DFT results

Measurements on OsSi (P213) find a volume of 13.22 Å³/atom (diffraction). Calculations on FeSi-type OsSi with first-order quasi-harmonic phonons in HSE06 (with r2SCAN's k-mesh correction) yield a HSE06 volume at 300 K including vibrational effects of 13.38 A^3/atom and a fraction of the positive contribution to thermal expansion canceled by modes with negative Grüneisen parameters at 300 K (HSE06) of 0.00 %. Calculations on rhombohedral Ca$_3$Mg$_2$O$_2$N$_2$ in R$\bar{3}$m with first-order quasi-harmonic phonons in HSE06 (with r2SCAN's k-mesh correction) yield a HSE06 volume at 300 K including vibrational effects of 13.62 A^3/atom, a fraction of the positive contribution to thermal expansion canceled by modes with negative Grüneisen parameters at 300 K (HSE06) of 0.00 %, an α$_a$(300 K) from HSE06 of 9.4 ppm/°C, a HSE06 linear thermal expansivity parallel to b at T = 300 K of 9.4 ppm/°C, a thermal expansion coefficient along the c axis at 300 K (HSE06) of 17.6 ppm/°C and a lowest eigenvalue of the HSE06 thermal expansion tensor α$_{ij}$ at T = 300 K of 9.4 ppm/°C. As measured, GeO2 (P42/mnm) has a volume of 9.20 Å³/atom (diffraction). As measured, GeO2 (tetragonal, P42/mnm) has a linear thermal expansion coefficient of 7.01 10⁻⁶/K (in the basal plane, 300 K) and a linear thermal expansion coefficient of 1.61 10⁻⁶/K (along c, 300 K). Calculations on alpha-PbO2-type GeO$_2$ with first-order quasi-harmonic phonons in HSE06 (with r2SCAN's k-mesh correction) yield a HSE06 volume at 300 K including vibrational effects of 9.18 A^3/atom, a fraction of the positive contribution to thermal expansion canceled by modes with negative Grüneisen parameters at 300 K (HSE06) of 0.00 %, an α$_a$(300 K) from HSE06 of 5.7 ppm/°C, a HSE06 linear thermal expansivity parallel to b at T = 300 K of 6.3 ppm/°C, a thermal expansion coefficient along the c axis at 300 K (HSE06) of 2.9 ppm/°C and a lowest eigenvalue of the HSE06 thermal expansion tensor α$_{ij}$ at T = 300 K of 2.9 ppm/°C. With first-order quasi-harmonic phonons in HSE06 (with r2SCAN's k-mesh correction), we obtain for hexagonal Mg$_4$P$_6$N$_{12}$Te in P6$_3$mc a HSE06 volume at 300 K including vibrational effects of 14.23 A^3/atom, an α$_a$(300 K) from HSE06 of 2.0 ppm/°C, a HSE06 linear thermal expansivity parallel to b at T = 300 K of 2.0 ppm/°C, a thermal expansion coefficient along the c axis at 300 K (HSE06) of 0.5 ppm/°C, a fraction of the positive contribution to thermal expansion canceled by modes with negative Grüneisen parameters at 300 K (HSE06) of 37 % and a max. CLTE in any direction (300 K, HSE06) of 2.0 ppm/°C. Experiment gives MgS (Fm-3m) a volume of 17.61 Å³/atom (diffraction). Calculations on zinc-blende MgS with first-order quasi-harmonic phonons in HSE06 (with r2SCAN's k-mesh correction) yield a HSE06 volume at 300 K including vibrational effects of 22.89 A^3/atom and a fraction of the positive contribution to thermal expansion canceled by modes with negative Grüneisen parameters at 300 K (HSE06) of 33 %. In experiments on TaBO4 (I41/amd), the volume is 8.82 Å³/atom (diffraction). Calculations on behierite (TaBO$_4$) with first-order quasi-harmonic phonons in HSE06 (with r2SCAN's k-mesh correction) yield a HSE06 volume at 300 K including vibrational effects of 8.87 A^3/atom, a fraction of the positive contribution to thermal expansion canceled by modes with negative Grüneisen parameters at 300 K (HSE06) of 5 %, an α$_a$(300 K) from HSE06 of 3.2 ppm/°C, a HSE06 linear thermal expansivity parallel to b at T = 300 K of 3.2 ppm/°C, a thermal expansion coefficient along the c axis at 300 K (HSE06) of 2.5 ppm/°C and a lowest eigenvalue of the HSE06 thermal expansion tensor α$_{ij}$ at T = 300 K of 2.5 ppm/°C. In experiments on Al2SiO5 (P-1), the volume is 9.13 Å³/atom (diffraction). With first-order quasi-harmonic phonons in HSE06 (with r2SCAN's k-mesh correction), we obtain for kyanite (Al$_2$SiO$_5$) a HSE06 volume at 300 K including vibrational effects of 9.27 A^3/atom and a fraction of the positive contribution to thermal expansion canceled by modes with negative Grüneisen parameters at 300 K (HSE06) of 0.00 %. Calculations on monoclinic Y$_2$Sc$_4$Si$_6$O$_{21}$ in C2/m with first-order quasi-harmonic phonons in HSE06 (with r2SCAN's k-mesh correction) yield a HSE06 volume at 300 K including vibrational effects of 12.05 A^3/atom and a fraction of the positive contribution to thermal expansion canceled by modes with negative Grüneisen parameters at 300 K (HSE06) of 25 %. Calculations on chalcopyrite MgSiAs$_2$ with first-order quasi-harmonic phonons in HSE06 (with r2SCAN's k-mesh correction) yield a HSE06 volume at 300 K including vibrational effects of 23.55 A^3/atom, a fraction of the positive contribution to thermal expansion canceled by modes with negative Grüneisen parameters at 300 K (HSE06) of 28 %, an α$_a$(300 K) from HSE06 of 8.8 ppm/°C, a HSE06 linear thermal expansivity parallel to b at T = 300 K of 8.8 ppm/°C, a thermal expansion coefficient along the c axis at 300 K (HSE06) of -4.2 ppm/°C and a lowest eigenvalue of the HSE06 thermal expansion tensor α$_{ij}$ at T = 300 K of -4.2 ppm/°C. With first-order quasi-harmonic phonons in HSE06 (with r2SCAN's k-mesh correction), we obtain for monoclinic SrY$_4$Ge$_3$Si$_2$O$_{17}$ in P2$_1$/m a HSE06 volume at 300 K including vibrational effects of 13.91 A^3/atom and a fraction of the positive contribution to thermal expansion canceled by modes with negative Grüneisen parameters at 300 K (HSE06) of 22 %. When LaGaO3 (Pnma) is measured, the volume is 11.74 Å³/atom (diffraction). Calculations on orthorhombic perovskite LaGaO$_3$ with first-order quasi-harmonic phonons in HSE06 (with r2SCAN's k-mesh correction) yield a HSE06 volume at 300 K including vibrational effects of 11.92 A^3/atom and a fraction of the positive contribution to thermal expansion canceled by modes with negative Grüneisen parameters at 300 K (HSE06) of 0.00 %. Calculations on monoclinic Zn$_3$BeSi$_2$O$_8$ in C2 with first-order quasi-harmonic phonons in HSE06 (with r2SCAN's k-mesh correction) yield a HSE06 volume at 300 K including vibrational effects of 10.62 A^3/atom and a fraction of the positive contribution to thermal expansion canceled by modes with negative Grüneisen parameters at 300 K (HSE06) of 14 %. As measured, CoSi2 (Fm-3m) has a volume of 12.87 Å³/atom (diffraction). Calculations on fluorite-type CoSi2 in Fm-3m with first-order quasi-harmonic phonons in HSE06 (with r2SCAN's k-mesh correction) yield a HSE06 volume at 300 K including vibrational effects of 12.51 A^3/atom and a fraction of the positive contribution to thermal expansion canceled by modes with negative Grüneisen parameters at 300 K (HSE06) of 0.00 %. With first-order quasi-harmonic phonons in HSE06 (with r2SCAN's k-mesh correction), we obtain for Hf2TiTaAl3 in P6mm a HSE06 volume at 300 K including vibrational effects of 17.86 A^3/atom and a fraction of the positive contribution to thermal expansion canceled by modes with negative Grüneisen parameters at 300 K (HSE06) of 0.00 %.